Computed values

Al<sub>2</sub>BP<sub>3</sub> (P3m1), biaxial ε<sub>∥</sub> = -1.6%, (0001) plane / HSE06 hybrid DFT / theoretical band gap 1.39 eV
spinel ZnGa2O4 (Fd-3m) / DFT (PBEsol) (remark: without LO-TO splitting) / top optical phonon 685 cm⁻¹ [experiment: highest zone-centre phonon = 706 cm⁻¹ (powder, Raman)]